DFT results

Formula, Space group, Case, observed, Theory, Remark, Result
Rb2Sn2H5Br, #123, -, -, DFT (PBE), -, unit cell dimension a 4.571 Å; c lattice constant 10.80 Å; volumetric mass density 3.628 g/cc; average nearest-neighbor distance ⟨d_NN⟩ 2.474 Å; shortest Sn–neighbor distance in the first coordination shell 2.046 Å; maximum first-shell Sn–neighbour separation r_max 2.291 Å
WGeSi, #6, -, -, DFT (PBE), -, unit cell dimension a 4.657 Å; unit-cell parameter b 4.652 Å; c lattice constant 8.063 Å; volumetric mass density 10.82 g/cc; average nearest-neighbor distance ⟨d_NN⟩ 2.636 Å; conventional unit-cell parameter β 90.10 deg
RbPF6, #148, -, -, r2SCAN meta-GGA, doubtful: two programs disagree under PBEsol, unit cell dimension a 7.303 Å
SmScNi2Pb, #136, -, -, DFT (PBE), -, unit cell dimension a 7.441 Å; c lattice constant 7.080 Å
W2SSe3, -, sheet, -, DFT (PBEsol), -, unit cell dimension a 3.240 Å; unit-cell parameter b 5.607 Å; average nearest-neighbor distance ⟨d_NN⟩ 2.461 Å; separation of the outermost nuclei along the surface normal 3.400 Å
ordered In0.4Ga0.2Al0.4P, #8, -2% (001) biaxial strain, -, DFT (PBE), -, unit cell dimension a 13.04 Å; unit-cell parameter b 3.933 Å; c lattice constant 9.880 Å; volumetric mass density 3.772 g/cc; average nearest-neighbor distance ⟨d_NN⟩ 2.401 Å; shortest Al–neighbor distance in the first coordination shell 2.353 Å
CoFe2CrO6, #12, -, -, PBE+U, -, unit cell dimension a 9.432 Å; unit-cell parameter b 5.314 Å; c lattice constant 9.582 Å; conventional unit-cell parameter β 118.0 deg
ordered Na0.5Li0.5TaO3, #146, -1.5% [1-100] uniaxial strain, -, DFT (PBEsol), -, unit cell dimension a 5.288 Å; c lattice constant 13.80 Å; volumetric mass density 7.212 g/cc; average nearest-neighbor distance ⟨d_NN⟩ 1.981 Å; shortest O–neighbor distance in the first coordination shell 1.918 Å; maximum first-shell O–neighbour separation r_max 2.269 Å
SrAg2, #74, -, "a = 4.817, b = 7.71, c = 8.263 Å (diffraction, on the paper's own axes)", DFT (PBE), -, unit cell dimension a 4.849 Å; unit-cell parameter b 7.771 Å; c lattice constant 8.390 Å; volumetric mass density 6.374 g/cc; average nearest-neighbor distance ⟨d_NN⟩ 3.003 Å; shortest Sr–neighbor distance in the first coordination shell 3.349 Å
Ba2ZnS3, #62, -1% (001) biaxial strain, "Ba2ZnS3 (Pnma): a = 12.05, b = 4.21, c = 12.65 Å (diffraction, on the paper's own axes); unstrained Ba2ZnS3 (orthorhombic, Pnma): density = 4.5 g/cm³ (experimental)", DFT (PBE), -, unit cell dimension a 12.04 Å; unit-cell parameter b 4.216 Å; c lattice constant 12.84 Å; volumetric mass density 4.444 g/cc; average nearest-neighbor distance ⟨d_NN⟩ 2.643 Å; shortest Zn–neighbor distance in the first coordination shell 2.334 Å
double perovskite Ba2NiMoO6, -, -, a = 8.049 Å (diffraction), DFT (PBE), -, unit cell dimension a 8.117 Å; volumetric mass density 6.524 g/cc; average nearest-neighbor distance ⟨d_NN⟩ 2.145 Å
Ru2Br3I3, Amm2, -, -, PBE+D3(BJ), -, unit cell dimension a 5.974 Å; unit-cell parameter b 11.50 Å; c lattice constant 6.684 Å; volumetric mass density 5.948 g/cc; average nearest-neighbor distance ⟨d_NN⟩ 2.583 Å; shortest Br–neighbor distance in the first coordination shell 2.537 Å